Computed values

Measurements on Li3P (P63/mmc) find a volume of 14.63 Å³/atom (167 K, diffraction).
Q: What does DFT (r2SCAN) give for Li3P [Fm-3m]?
A: The atomic volume is 13.0 Å³ per atom.

Q: What does DFT (r2SCAN) give for cubic Pb2Na2O3 [I213]?
A: The net magnetic moment μ is 0.00 μ_B/atom.

Task: estimate the r2SCAN+U result for triclinic VRbCs2Cl6 [P-1].
Answer: net magnetic moment μ 0.20 μ_B/atom

Q: What does optB86b-vdW give for SnBrCl [P63mc]?
A: The formation energy per atom is -0.92 eV/atom.